Computed values

crystal; space group; system; method; calculated E_g (direct) [eV]; experiment
ordered Ge₀.₅Si₀.₅C; P4̄m2, No. 115; under biaxial strain of +2% in the (100) plane, other dimensions fixed; HSE06@PBE; 2.553; -
Sc₂GaN₃; I4/mmm, No. 139; -; LDA; 0.280; -
rock-salt NaF; Fm3̄m, No. 225; ε_[111] = -1%, uniaxial; HSE06@PBE; 8.455; unstrained NaF (Fm-3m): band gap 11.5 eV
wurtzite BP; -; under 6 GPa; GGA-PBEsol; 2.692; BP (F-43m): smallest direct gap 4.25 eV (film, photo- and electroreflectance)
layered LiCoO₂; -; -; GGA-PBE; 1.150; -
Li₂O; Fm3̄m, No. 225; biaxially strained by -1% in the (001) plane; GW (G₀W₀@PBEsol); 8.067; -
3C-SiC; F-43m; -; GW (G₀W₀@PBE); 5.616; smallest direct gap 6.0 eV (cubic, 300 K)
Cd₂PbS₃; I4̄m2, No. 119; keeping the Cd₂HgS₃ lattice; HSE06@PBE; 1.851; -
Li₃As; P6₃/mmc, No. 194; keeping the Li₃P lattice; PBE+D3(BJ); 2.126; -
Mg3ZnO4; P4/mmm; -2.4% biaxial strain in the (001) plane, other dimensions held; PW91; 3.620; -
rutile SnO2; P42/mnm; +2.25% biaxial strain in the (001) plane; HSE06@PBE; 2.528; unstrained SnO2 (P42/mnm): band gap 3.6 eV (bulk)
GaAl₂N₃; I4/mmm, No. 139; -; rev-vdW-DF2; 3.462; GaAl2N3 (alloy, P63mc): band gap 4.87 eV (film, optical transmittance and reflectance)
BAlP₂; P3m1, No. 156; -; PBE0@PBE; 2.775; -
alpha-quartz SiO₂; P3₁21, No. 152; under biaxial strain of +2.4% in the (0001) plane, other dimensions fixed; HSE06@PBE; 7.846; unstrained SiO2 (P42/mnm): optical gap 8.75 eV (single crystal, 290 K, optical absorption threshold)
CaC2-type SrC₂; -; uniaxially strained by +2% along [110], zero transverse strain; PBE0@PBE; 4.526; -
Cs₂PbCl₆; Fm3̄m, No. 225; biaxially strained by +2.4% in the (001) plane; WC; 1.382; -
zinc-blende ZnSe; -; biaxially strained by -1% in the (001) plane; GW (G₀W₀@PBE); 2.398; unstrained ZnSe (sphalerite, F-43m): band gap 2.58 eV (at Γ)
tetragonal PbTiO3; P4mm; at 5 GPa; HSE; 3.002; -
antiperovskite Ca₃NBi; Pm3̄m, No. 221; keeping the Ca₃NSb lattice; MS2; 0.396; -
HfNiGe; F-43m; -3.6% biaxial strain in the (001) plane, other dimensions held; r²SCAN; 1.409; -
half-Heusler TiPtGe; F4̄3m, No. 216; -; GW (G₀W₀@PBE); 2.248; -
CaSiF₆; Fm3̄m, No. 225; -; GW (G₀W₀@PBE); 11.66; -
zinc-blende CdS; F-43m; +1.5% biaxial strain in the (001) plane; HSE06@PBE; 1.935; unstrained CdS (zincblende, F-43m): band gap 2.53 eV (300 K, direct)
ZnSiN₂; P3m1, No. 156; under 4.5 GPa; HSE06@PBE; 2.367; -
ordered Sc₀.₅In₀.₅N; R3m, No. 160; -; HSEsol; 2.334; -
SrAlSiH; P3m1, No. 156; -; HSE06@PBE; 1.733; -
fluorite CdF₂; -; keeping the HgF₂ lattice; HSEsol; 5.376; unstrained CdF2 (Fm-3m): smallest direct gap 8.7 eV
Al₃PAs₂; I4̄m2, No. 119; -; HSE06@PBE; 2.519; -
NiAs-type MgSe; P6₃/mmc, No. 194; -; GW (G₀W₀@PBE); 3.746; MgSe (zinc blende, F-43m): band gap 4.05 eV (300 K)
Sc₂AlN₃; I4/mmm, No. 139; uniaxially strained by +4.5% along [001], zero transverse strain; LDA; 0.360; -
NaNbS₂; P6₃/mmc, No. 194; -; GGA-PBE; 1.418; -
Li3Sb; Fm-3m; +0.8% biaxial strain in the (001) plane; HSE06@PBE; 2.989; Li3Sb (Fm-3m): smallest direct gap 3.1 eV (film, optical)